Computed values

Experiment gives Na4SnTe4 (P212121) a volume of 32.46 Å³/atom (diffraction). Calculations on Na4SnTe4 in #114 with r2SCAN yield an atomic volume of 34 Å³/atom.
With r²SCAN+U, we obtain for KCuVOF5 in #9 an atomic volume of 15 Å³/atom.
With r²SCAN+rVV10, we obtain for AgBiRuO4 in #129 an atomic volume of 13 Å³/atom.
Calculations on Ir2PdGe in #71 with r2SCAN yield an atomic volume of 15 Å³/atom.
Calculations on Hg2GeBi4 in #11 with r²SCAN+rVV10 yield an atomic volume of 31 Å³/atom.
With r2SCAN, we obtain for Co6B in Cmcm an atomic volume of 10 Å³/atom.
With r2SCAN, we obtain for ZnGaGeN3 in Cc an atomic volume of 11 Å³/atom.
Calculations on RbBC8 in #189 with r²SCAN+rVV10 yield an atomic volume of 14 Å³/atom.